We ran r2SCAN on La2Pd4CuAs3 [P-4m2, no. 115] and found that its mean Bader charge (La) is 1.64 e, its mean Bader charge (Pd) is -0.48 e, its mean Bader charge (Cu) is 0.03 e and its mean Bader charge (As) is -0.46 e.

We ran HSE06 on RbAgI4 [C2/m] and found that its calculated band gap is 1.96 eV.

We ran r2SCAN + SOC on AgAlS2 [R-3m, no. 166] and found that its r2SCAN gap with the coupling is 2.15 eV. Experiment gives AgAlS2 (I-42d) a band gap of 3.13 eV (single crystal, room-temperature gap).

When Fe2AlGe [P4/mmm, no. 123] is calculated with r2SCAN, the plasma frequency is 4.07 eV, the rms Fermi velocity is 3.51 ×10⁵ m/s, the resistivity times mean free path is 11.3 ×10⁻¹⁶ Ω m², the lowest plasma frequency is 3.23 eV, the highest plasma frequency is 4.44 eV and the resistivity times mean free path along best axis is 9.41 ×10⁻¹⁶ Ω m².

We ran r2SCAN+rVV10 on CaLaSbTe [R3m, no. 160] and found that its mean Bader charge (Ca) is 1.45 e, its mean Bader charge (La) is 1.65 e, its mean Bader charge (Sb) is -1.73 e and its mean Bader charge (Te) is -1.38 e.

When Pu3Co [Cmcm, no. 63] is calculated with r2SCAN, the sizes of spin moments (with spin-orbit coupling, Co) is 1.15 μB.

We ran r2SCAN on PbNiIO6 [P312, no. 149] and found that its hole mass (in the ab plane) is 1.9 m_e and its hole mass (along c) is 1.4 m_e.

When Sr2Ag3Al [Cm, no. 8] is calculated with r2SCAN, the unscreened plasma energy of free electrons is 3.04 eV, the least unscreened plasma energy over polarisations is 2.44 eV, the lowest plasmon is 8.50 eV, the plasmonic quality −ε1/ε2 at 633 nm is 0.55, the sunlight absorbed by an opaque piece is 35 % and the daylight through a 10 nm film is 32 %.

When the 121Sb Mössbauer spectrum of Mn3Pd12Sb [P4/mmm] is calculated with r2SCAN, the isomer shift against InSb (Sb) is 0.42 mm/s, the quadrupole coupling (Sb) is -0.51 mm/s, the field gradient Vzz (Sb) is 1.17 ×10²¹ V/m² and the field gradient's asymmetry (Sb) is 0.00.

We ran r2SCAN+rVV10 on C10H22O2Sn [P-1, no. 2] and found that its shear modulus is 5.3 GPa, its Young's modulus is 13.4 GPa, its Poisson ratio is 0.27, its density is 1.65 g/cm³, its hydrostatic bulk modulus is 9.1 GPa and its universal anisotropy index is 3.5.

When AgTiPS5 [P-1, no. 2] is calculated with r2SCAN+rVV10 shifted to the HSE06 gap, the calculated onset above band gap is 0.20 eV, the onset of direct absorption at 10 per μm is 2.17 eV, the direct absorption at 589 nm is 6.8 per μm and the efficiency of an ideal solar cell 0.5 μm thick by direct absorption is 23.0 %.

We ran r2SCAN+rVV10 on Sn2AsTe [P-3m1, no. 164] and found that its volume is 27.2 Å³ per atom.

When La2N2Se [C2/c, no. 15] is calculated with r2SCAN shifted to the HSE06 gap, the calculated onset above band gap is 0.27 eV, the onset of direct absorption at 10 per μm is 2.81 eV, the direct absorption at 589 nm is 1.3 per μm and the efficiency of an ideal solar cell 0.5 μm thick by direct absorption is 22.7 %.

We ran r2SCAN+U on Y2CoF8 [C2/m] and found that its mean electron mass is 32.00 electron masses.

When Al2GeS [I-42d, no. 122] is calculated with r2SCAN, the electron mass (in the ab plane) is 0.43 m_e and the electron mass (along c) is 0.33 m_e.

When Sc3Rh2Sn [P4/mmm, no. 123] is calculated with r2SCAN, the width of hyperbolic range is 0.00 eV and the mean interband ε2 from 800 to 2500 nm is 41.